Al₂₀LaV₂ (Fd-3m) by vdW-DF2 => longitudinal wave velocity v_l 6.65 km s⁻¹, transverse sound speed c_T 3.99 km s⁻¹, Debye characteristic temperature 505 K [measured: Debye temperature = 525 K (CeCr2Al20-type cubic, ceramic, calorimetric, heat capacity)]
zinc-blende InSb (F-43m) by r2SCAN+D3 => longitudinal wave velocity v_l 3.66 km s⁻¹, transverse sound speed c_T 2.01 km s⁻¹, Debye characteristic temperature 203 K [measured: longitudinal speed of sound = 3.7 km/s, transverse speed of sound = 1.91 km/s (293 K), Debye temperature = 202 K]